SrNiO2 (Cmcm), no spin
functional: DFT (PBEsol)
cell length a: 3.665 Å
lattice constant b: 16.09 Å
unit cell dimension c: 3.706 Å
mass density: 5.419 g/cm3
average nearest-neighbor distance ⟨d$_{NN}$⟩: 2.012 Å
measured: SrNiO2 (Cmcm): a = 3.581, b = 16.362, c = 3.915 Å (diffraction, on the paper's own axes)

orthorhombic Ge$_{2}$ZrTiO$_{6}$ (Pmm2)
functional: DFT (PBEsol)
cell length a: 3.855 Å
lattice constant b: 7.644 Å
unit cell dimension c: 4.439 Å
mass density: 4.828 g/cm3
average nearest-neighbor distance ⟨d$_{NN}$⟩: 1.944 Å